formula & symmetry & system & method & remark & result & expt. \\
\hline
Ca3Sc2S5 & P63/mmc & - & r²SCAN+rVV10 & - & formation energy per atom -2.31 eV/atom & - \\
Ag2NiSnO4 & P2/m & - & hybrid DFT (HSE06) & - & dS/dΩ of the strongest Raman line with ω > 50 cm⁻¹ (HSE06) 174.9 10⁻⁹ per cm and steradian; HSE06 Raman efficiency summed over all non-longitudinal modes above 50 cm⁻¹ 343.8 10⁻⁹ per cm and steradian; strongest-peak-to-total Raman area ratio A_peak/A_total (HSE06) 51 %; maximum phonon frequency ω_max at Γ (HSE06, no NAC) 661 cm^-1 & - \\
K7GaSbP & C2/m & - & DFT (r2SCAN) & - & theoretical density 1.49 g/cc; cohesive energy 1.80 eV/atom; DOS(EF) 0.349 per eV per atom & - \\
Ba3SnS & Cmcm & - & r²SCAN+rVV10 & - & theoretical density 4.63 g/cc; cohesive energy 3.99 eV/atom; DOS(EF) 0.223 per eV per atom & - \\
KYTe2 & R-3m & carriers: electrons & full matrix elements in PBEsol, on HSE06's bands & - & mobility of electrons from a full-matrix-element calculation 52 cm² V⁻¹ s⁻¹ & - \\
K3Cu3P2 & R-3m & - & r²SCAN+rVV10 & - & magnetic moment 0.00 μ_B/atom & - \\
Al3Ti4Ta2NbO20 & Cm & - & r²SCAN with the gap of HSE06, with independent particles & - & film extinction coefficient at 193 nm 1.18; film refractive index at 193 nm 2.18 & - \\
Ca2NiSbO6 & P-1 & - & r²SCAN+U & - & shear modulus G 79 GPa; E 202 GPa & - \\
Ba2Se3 & I41md & - & r²SCAN+rVV10 & - & formation energy per atom -1.90 eV/atom & - \\
Mo8BS16Br3 & R3 & - & r²SCAN+rVV10 & - & shear modulus G 23 GPa; E 59 GPa & - \\
CuAlSi2As4 & I-4 & (1 0 0) facet & DFT (r2SCAN) & - & surface formation energy 0.92 J m-2 & - \\
brannerite-type MnV2O6 & C2/m & - & DFT (r2SCAN) & - & bulk modulus B 75 GPa & - \\
TlPbF3 & R3m & - & hybrid DFT (HSE06) & - & HSE06 density-of-states hole mass mdh 1.99 m0; electron density-of-states effective mass (HSE06) 2.13 m0; hole Fermi surface complexity factor (HSE06) 1.1; minimum effective mass of holes over all directions at the HSE06 level 1.83 m0; HSE06-calculated hole mass mh along the highest-mass direction 1.88 m0; minimum vertical separation between the two highest valence bands near the VBM (HSE06) 1.40 eV & - \\
LuCuZn2Te4 & R3m & carriers: electrons & HSE06 with spin-orbit coupling where it matters & - & average electron effective mass 0.46 m0 & - \\
Mo2Tc & I4/mmm & - & r²SCAN+rVV10 & - & theoretical density 10.59 g/cc; energy relative to the most stable decomposition products 50 meV/atom; cohesive energy 6.14 eV/atom; DOS(EF) 0.85 per eV per atom & - \\
orthorhombic perovskite SmScO3 & - & - & DFT (r2SCAN) & - & ε_elec from r2SCAN 4.47 & - \\
TiGe2 & P6222 & - & DFT (PBEsol) & - & bulk modulus B 128 GPa & - \\
Ba6ZrO8 & Fm-3m & - & r²SCAN+rVV10 & - & maximum acousto-optic figure of merit M2 for longitudinal waves 1.34 10⁻¹⁵ s³/kg; maximum n⁷p²/(ρv) for Brillouin scattering 54.9 10⁻⁹ m² s/kg; pressure coefficient of the mean refractive index 2.46 10⁻³ per GPa; max. stress optical coefficient (SOC) 5.00 per TPa & - \\
Fe4O3F5 & Cmcm & - & Boltzmann equation in r²SCAN+U & - & relative contribution of phonon coherences to the lattice thermal conductivity at room temperature (BTE, r2SCAN+U) 12.58 %; mean phonon Γ/ω at room temperature (r2SCAN+U BTE) 2.33 % & - \\
CuZnSe2 & R3m & - & DFT (r2SCAN) & - & formation energy per atom -0.49 eV/atom & - \\
Mg11Zn(NO3)2(OH)14F8 & P1 & - & r²SCAN+rVV10 & - & bulk modulus B 49 GPa & - \\
Zn5Ga9Ge5BN20 & I-4 & - & DFT (r2SCAN) & - & Δω = ω(compressed) − ω0 of the highest Raman-active mode at 1% linear compression 26.8 cm^-1 & - \\
LaCr3O6 & Cmcm & temperature: 600 & r²SCAN+U & without scattering by spins & lattice thermal conductivity along the most conductive direction at 600 K (BTE, r2SCAN+U) 12.57 W/m-K; r2SCAN+U BTE mean phonon thermal conductivity at 600 K neglecting phonon-isotope scattering 9.87 W/m-K; a-axis lattice thermal conductivity κ_lat at 600 K (r2SCAN+U, phonon BTE) 10.61 W/m-K; b-axis lattice thermal conductivity κl at T = 600 K from Boltzmann transport theory at the r²SCAN+U level 12.57 W/m-K; c-axis lattice thermal conductivity at 600 K from the Boltzmann transport equation with r2SCAN+U 6.22 W/m-K & - \\
BaZn5 & P6/mmm & (11-21) surface & DFT (r2SCAN) & - & E_vac − EF 2.98 eV & - \\
CdZnP4 & Pna21 & (2 1 0) facet & DFT (r2SCAN) & - & surface formation energy 0.63 J m-2 & - \\
SnSe2 & Fd-3m & temperature: 300 & DFT (r2SCAN) & - & lattice thermal conductivity along the c axis at room temperature (BTE, r2SCAN) 3.68 W/m-K & SnSe2 (P-3m1): thermal conductivity = 0.9 W/(m K) (single crystal, along c, 300 K, laser flash) \\
AgAlSi2AsP3 & P1 & - & DFT (r2SCAN) & - & theoretical bandgap 1.35 eV & - \\
AlZr6N8 & P3m1 & - & r²SCAN, from the optical spectrum & - & intraband plasma frequency 3.89 eV & - \\
Zr3O2 & R-3c & - & linear response in r²SCAN & - & total EPC strength 0.18 & - \\
OsGe & Pnma & - & DFT (r2SCAN) & - & mean atomic volume 14.8 Å³ per atom & - \\
MgInAlS4 & R3m & - & DFT (r2SCAN) & - & shear modulus G 17 GPa; E 42 GPa & - \\
SnGeSe2 & P21/c & (0 0 1) facet & r²SCAN+rVV10 & - & surface formation energy 0.39 J m-2 & - \\